Calculated properties

BaEuAg2Cu2Ge4 (C222), +2% axial strain in the [001] direction by PBEsol → calculated band gap 0.00 eV
CuAl3As2Te2 (P-4m2) by SCAN+rVV10 → calculated band gap 0.98 eV
MnPd3Cu4 (Immm) by BEEF-vdW → calculated band gap 0.00 eV
SrAg2Sn2 intermetallic (P4/nmm) by HSE06 → calculated band gap 0.00 eV
lithium silver carbide (LiAgC2) (P-6m2) by HSE06 → calculated band gap 2.44 eV
RbCrS2O8 (P-3), [0001]–[1-100] shear strain: +3.6% by PBEsol → calculated band gap 1.94 eV
LaAu3Al2 intermetallic (P6/mmm) by HSE12s → calculated band gap 0.00 eV
Cs2AgBiCl6 double perovskite by LDA → calculated band gap 1.65 eV; vs experiment: band gap 2.77 eV (cubic double perovskite, powder, optical absorption)